First-principles data

- N1 Nb1 Ta1 [Cm], +4.5% biaxial strain in the (001) plane: PBEsol calculated band gap Eg 0.0 eV
- zinc-blende aluminium antimonide: PBE volume 30 Å^3/atom; vs lab value: volume 28.86 Å³/atom (diffraction)
- wurtzite copper monochloride, +3% biaxial strain in the (0001) plane, other dimensions held: GFN1-xTB (tight binding) strain-induced change in total energy 14.29 meV per atom, mean in-plane stress σ∥ (positive = tensile) 3.455 GPa
- W2B (tungsten hemiboride) [I4/mcm], -1% biaxial strain in the (001) plane: PBE perpendicular strain ε⊥ along the (001) normal 0.953 %
- H2 Na1 Rb1 [P4/mmm]: WC (remark: doubtful) hole effective mass mh* harmonically averaged over directions 0.863 m_0
- SnSi6C5Ge2 [R3m]: GFN1-xTB (tight binding) electronic density of states near the Fermi level (within about 0.4 eV) 0.120 states/eV per atom
- Ni2PtCuAl2 [P-4m2], at 20 GPa: r²SCAN volume 13 Å^3/atom
- Li1 Mg1 Pd1 Sn1 [F-43m]: PBE bulk modulus B 75 GPa
- Ge1 Sn1 [Pmm2], -1% uniaxial strain along [010]: PBE volume 30 Å^3/atom
- NiO (nickelous oxide) [Fm-3m]: LDA (VWN) (remark: not the ground state) net magnetic moment μ 0.0 μB/atom
- delafossite LuAgO2 [R-3m], +0.5% uniaxial strain along [11-20]: PET-OMat-S (machine-learned potential) min. optical phonon freq. at Γ (imag. as negative) 74.83 cm^-1
- MgZn3Se2Te2 [P3m1], +0.8% biaxial strain in the (0001) plane: PET-OMat-S (machine-learned potential) volume 28 Å^3/atom
- Al1 Ga1 Mg1 O4 [Imma]: PET-OMAD-S (machine-learned potential) volume 10 Å^3/atom
- As4 Cs1 Fe4 Sr1 [C2/m]: PBEsol volume 19 Å^3/atom
- MgZn7Te8 [Pm]: PBE (remark: doubtful: it includes the strain energy of another functional's geometry) formation energy per atom -0.5 eV/atom
- Co3 Fe1 Mn1 Ni3 [P-4m2], +1% biaxial strain in the (001) plane: MEAM (force field) volume 11 Å^3/atom